Benchmark for YZrSb (I4/mmm)

### Lattice constant a
| source | value | notes |
|---|---|---|
| r²SCAN | 4.276 Å | calculated |
| lab | 4.245 Å | powder X-ray diffraction |